{"compound": "NaTaSiO5", "space_group": "C2/c", "method": "DFT-HSE06", "theoretical least direct gap [eV]": 5.52}
{"compound": "AgAl3AsPS2", "space_group": "Pmc21", "method": "DFT-HSE06", "theoretical least direct gap [eV]": 2.77}
{"compound": "CsLuSc4Zr2N8", "space_group": "R-3m", "method": "DFT-r2SCAN", "theoretical least direct gap [eV]": 1.55}
{"compound": "LiMo2N3", "space_group": "P6322", "method": "DFT-HSE06", "theoretical least direct gap [eV]": 0.82}
{"compound": "schafarzikite-type ZnSb2O4", "method": "DFT-HSE06", "theoretical least direct gap [eV]": 3.74, "theoretical band gap with spin-orbit coupling [eV]": 3.69, "density [g/cm³]": 5.60, "energy above competing phases [meV/atom]": 6}
{"compound": "calcium bismuth oxide CaBi4O9", "space_group": "P-3", "method": "DFT-HSE06", "theoretical least direct gap [eV]": 0.51, "theoretical band gap with spin-orbit coupling [eV]": 0.58}
{"compound": "wollastonite (CaSiO3)", "space_group": "P-1", "method": "DFT-HSE06", "theoretical least direct gap [eV]": 6.82}
{"compound": "lithium aluminum telluride LiAl5Te8", "space_group": "C2", "method": "DFT-HSE06", "theoretical least direct gap [eV]": 1.88, "theoretical band gap with spin-orbit coupling [eV]": 1.67}
{"compound": "Tl4Al2SiTe2S5", "space_group": "P-1", "method": "DFT-r2SCAN", "theoretical least direct gap [eV]": 1.56, "theoretical band gap with spin-orbit coupling [eV]": 1.25}
{"compound": "Ge2As2Te5", "space_group": "P-3m1", "method": "DFT-HSE06", "theoretical least direct gap [eV]": 0.53, "theoretical band gap with spin-orbit coupling [eV]": 0.23}
{"compound": "CaBiGe(OH)Se3", "space_group": "C2/m", "method": "DFT-HSE06", "theoretical least direct gap [eV]": 1.16}
{"compound": "strontium platinum hafnium oxide Sr2PtHfO6", "space_group": "P2_1/c", "method": "DFT-HSE06", "theoretical least direct gap [eV]": 3.53, "theoretical band gap with spin-orbit coupling [eV]": 3.44}
{"compound": "scandium gallium oxide Sc2Ga4O9", "space_group": "C2/m", "method": "DFT-HSE06", "theoretical least direct gap [eV]": 4.57, "theoretical band gap with spin-orbit coupling [eV]": 4.57, "density [g/cm³]": 4.99, "energy above competing phases [meV/atom]": 11}
{"compound": "Ra7H12Cl2", "space_group": "P-6", "method": "DFT-HSE06", "theoretical least direct gap [eV]": 4.45, "theoretical band gap with spin-orbit coupling [eV]": 4.33}
{"compound": "Ba7Cu8AuSi16O48", "space_group": "P1", "method": "DFT-HSE06", "theoretical least direct gap [eV]": 2.85, "density [g/cm³]": 4.29}
{"compound": "zinc tungsten oxide Zn3W3O8", "space_group": "R3m", "method": "DFT-HSE06", "theoretical least direct gap [eV]": 1.88, "theoretical band gap with spin-orbit coupling [eV]": 1.64}
{"compound": "MgCN2", "space_group": "R-3m", "method": "DFT-HSE06", "theoretical least direct gap [eV]": 5.96}
{"compound": "Ag3In2(PO4)3", "space_group": "Ia-3d", "method": "DFT-HSE06", "theoretical least direct gap [eV]": 3.60, "theoretical band gap with spin-orbit coupling [eV]": 3.53, "density [g/cm³]": 5.78, "energy above competing phases [meV/atom]": 40}
{"compound": "zirconium tin nitride Zr11SnN16", "space_group": "Pm", "method": "DFT-r2SCAN", "theoretical least direct gap [eV]": 1.42}
{"compound": "RbSbO3", "space_group": "Pnn2", "method": "DFT-HSE06", "theoretical least direct gap [eV]": 3.76, "theoretical band gap with spin-orbit coupling [eV]": 3.77}
{"compound": "bismuth gallium fluoride BiGaF8", "space_group": "P-1", "method": "HSE06+D3", "theoretical least direct gap [eV]": 5.08, "theoretical band gap with spin-orbit coupling [eV]": 5.11, "density [g/cm³]": 5.01, "energy above competing phases [meV/atom]": 5}
{"compound": "BaCrO4", "space_group": "I41/a", "method": "DFT-HSE06", "theoretical least direct gap [eV]": 4.13, "expt.": "BaCrO4 (Pnma): band gap = 2.63 eV (powder, UV-visible diffuse reflectance)"}
{"compound": "TlNdP2S7", "space_group": "P2_1/c", "method": "DFT-HSE06", "remark": "4f levels left out", "theoretical least direct gap [eV]": 3.36, "theoretical band gap with spin-orbit coupling [eV]": 3.32}
{"compound": "lanthanum tungsten oxide La2WO6", "space_group": "P2_12_12_1", "method": "r2SCAN+U", "theoretical least direct gap [eV]": 3.90}